First-principles data

Crystal, Symmetry, Theory, Remark, Theoretical band gap [eV], observed
CALYO (CaYAlO4), "I4mm, No. 107", HSE06, -, 5.14, -
Cu3SbTe4, "I-42m, No. 121", r²SCAN, -, 0.00, -
In3GeO6, "Cmc21, No. 36", HSE06, -, 0.00, -
double perovskite Cs2AgAsCl6, Fm-3m, HSE06, -, 2.06, -
normal spinel magnesium aluminate, -, PBE0, -, 7.94, -
AgGaTeS, "Cc, No. 9", HSE06, -, 1.63, -
M-type holmium tantalate, -, HSE06, 4f levels left out, 5.75, -
TlLaO3, "P21/m, No. 11", HSE06, -, 2.66, -
Sr9Pb3O2, P-3m1, HSE06, without spin-orbit coupling, 0.33, -
NdCd6, "P4/mmm, No. 123", r²SCAN, 4f levels left out, 0.00, -
Ca(N3)2, Fddd, B3LYP, -, 5.07, -
Cu2CdSiTe2S2, "Fmm2, No. 42", HSE06, -, 1.17, -
zinc metagermanate ilmenite, -, rev-vdW-DF2, -, 2.28, -
KCu2TaSe4, Ama2, DD-RSH-CAM with spin-orbit coupling, -, 3.05, -
Sc4Ag3Zn, "P4/mmm, No. 123", PBEsol, -, 0.00, -
Cu2SiSe3, Cc, HSE06, -, 1.50, -
La2CoGaO6, R-3, HSE06, -, 3.71, -
Er3Cu4Ge4, "Immm, No. 71", r²SCAN, 4f levels left out, 0.00, -
copper(I) tetracyanoborate (CuBC4N4), "P-43m, No. 215", DD-r2SCANH with spin-orbit coupling, -, 6.30, -
Mg2In2Te5, "P-3m1, No. 164", HSE06, -, 1.13, -
PbSnTeSe, "R3m, No. 160", HSE06+D3, -, 0.34, -
PdZrF6, "R-3, No. 148", HSE06, -, 4.36, -
Hg2GeSiP4, "I-4, No. 82", HSE06, -, 1.43, -
Si2Se, Pmmn, HSE06+D3, -, 0.15, -
InAs3Se6, "P21/m, No. 11", HSE06, -, 0.80, -
Sn5W8O22, "P63/m, No. 176", HSE06, -, 2.42, -
body-centered tetragonal niobium dioxide, "I41/a, No. 88", DD-r2SCANH with spin-orbit coupling, -, 1.42, band gap 0.88 eV
InCr4Se8, "F-43m, No. 216", HSE06, -, 0.00, -
Cd3Ta6O11, "P-3m1, No. 164", HSE06, -, 1.16, -
Zn2Te3O8, C2/c, PBE0, -, 5.57, "band gap 3.75 eV (single crystal, optical absorption)"
Ca2HgCdS4, "I-42m, No. 121", HSE06, -, 2.55, -
YPb3, "Pm-3m, No. 221", r²SCAN, -, 0.00, "band gap 0 eV (L1_2, a metal, no gap)"